Simulation summary

Task: estimate the PBEsol result for AlGaHfMoO8 [Cm] (remark: doubtful: the cell and its end members may not have kept one structure).
Answer: ΔE_mix vs. Cm Ga2HfMoO8 and Cm Al2HfMoO8 0.522 meV atom⁻¹

Task: estimate the PBE+D3 result for neutral H(i) in β-germanium nitride [#176] (28-atom cell, N-rich) (remark: doubtful: it includes the strain energy of another functional's geometry).
Answer: ΔEf 1.60 eV

Q: What does PBE give for Fe substituting for Co in ZrCoBi [F-43m] (25% Fe)?
A: The calculated HOMO-LUMO gap is 0.000 eV.

Q: What does PBE give for the (100) tetragonal Mg2SnSiN4 surface [#82] (4.7 Å film)?
A: The calculated energy band gap is 0.70 eV.

Task: estimate the MACE-MPA-0 (machine-learned potential) result for cubic Cd4SeS3 [#221].
Answer: GH 30.20 GPa, VRH Young's modulus 78.90 GPa, ΔE_mix vs. Fm-3m CdS and Fm-3m CdSe 6.391 meV atom⁻¹, polycrystalline Poisson's ratio ν (Hill average) 0.306, aggregate compressional wave velocity VP 4.242 km s⁻¹ and aggregate shear-wave velocity VS 2.242 km s⁻¹

Q: What does PBE give for neutral Si(i) in trigonal Zr3Cu4Si2 [#157] (27-atom cell)?
A: The DOS near EF (about ±0.4 eV) is 0.400 states/eV per atom.

Q: What does r2SCAN+D3(BJ) give for Sn3PtSe8 [P2/m]?
A: The cell length a is 6.568 Å, the b lattice parameter is 3.802 Å and the lattice constant c is 12.03 Å.

Task: estimate the LDA result for tetragonal InGa3Al2N6 [#115] (remark: doubtful: it includes the strain energy of another functional's geometry).
Answer: formation energy -0.96 eV per atom

Q: What does PBEsol give for the (11-20) hexagonal RbSrCO3F surface [#187] (13.2 Å film)?
A: The surface energy σ is 0.45 J/m2.

Q: What does RPBE give for the (100) surface of TaNO [C2/m] (18.6 Å film)?
A: The E_vac − E_CBM is 4.63 eV.

Task: estimate the PBE+D3(BJ) result for P substituting for Te (site 2 of 3) in BiTe [P-3m1] (1 in 18).
Answer: cell length a 4.374 Å, lattice constant c 23.96 Å, avg. dopant–NN distance (3 neighbors) 2.761 Å and atomic volume change ΔΩ/Ω0 -1.401 %

Q: What does rev-vdW-DF2 give for monoclinic BaSrZrTiO6 [#6]?
A: The electron effective mass m* is 0.69 m_0.

Task: estimate the WC result for monoclinic InGa2AlO6 [#8] (remark: doubtful: it includes the strain energy of another functional's geometry).
Answer: ΔE_mix vs. Cm Ga3AlO6 and Cm In3AlO6 6.032 meV atom⁻¹

Task: estimate the PBEsol result for trigonal CdZnS2 [#156].
Answer: cell length a 3.935 Å, lattice constant c 6.528 Å, D_calc 4.588 g cm⁻³, average nearest-neighbor distance ⟨dNN⟩ 2.372 Å and shortest interatomic distance 2.314 Å

Task: estimate the PBE result for trigonal VWSi2C4 [#156].
Answer: cell length a 3.113 Å and lattice constant c 10.93 Å

Experimentally, Pb2SnSe3 (alloy, Fm-3m) has a band gap of 0.1 eV (film, doped, 2 K, infrared Landau-level magneto-spectroscopy).
Q: What does LDA give for trigonal Pb2SnSe3 [#164]?
A: The calculated HOMO-LUMO gap is 0.034 eV and the calculated maximum gap around the Fermi energy is 0.261 eV.

Task: estimate the PBEsol result for the (110) tetragonal RuFe2Ni surface [#123] (8.4 Å film) (remark: doubtful: the cells may differ in a second way, such as a distortion that only some of them made, so their differences needn't come from the stated change).
Answer: vacuum work function 4.75 eV

Task: estimate the HSE06@PBE result for monoclinic Mg3ZnO4 [#12].
Answer: calculated maximum gap around the Fermi energy 5.209 eV and calculated HOMO-LUMO gap 5.209 eV

Task: estimate the r2SCAN+rVV10 result for a sheet of CdBrI [P3m1] (1 layer) (remark: doubtful).
Answer: ionisation energy 6.79 eV

Q: What does PBEsol give for the (110) tetragonal CrTiHfN3 surface [#107] (4.3 Å film)?
A: The net spin moment is 0.27 μ_B/atom.

Experiment gives V4GaS8 (F-43m) a volume of 17.34 Å³/atom (diffraction).
Q: What does PBEsol give for V4GaS8 [F-43m]?
A: The atomic volume is 16.7 A^3/atom.

Task: estimate the rev-vdW-DF2 result for neutral W(Mo) (site 1 of 2) in hexagonal WMo3Te8 [#187] (36-atom cell).
Answer: mean outward relaxation of the nearest neighbours around the defect 0.004 Å and maximum change in position of a host atom 0.004 Å

Q: What does Stillinger-Weber (force field) give for Zn4TeSe3 [P-43m]?
A: The atomic volume is 24.3 A^3/atom.

Task: estimate the PBE result for the (110) tetragonal RhPtAl2 surface [#123] (6.6 Å film).
Answer: surface energy σ 1.20 J/m2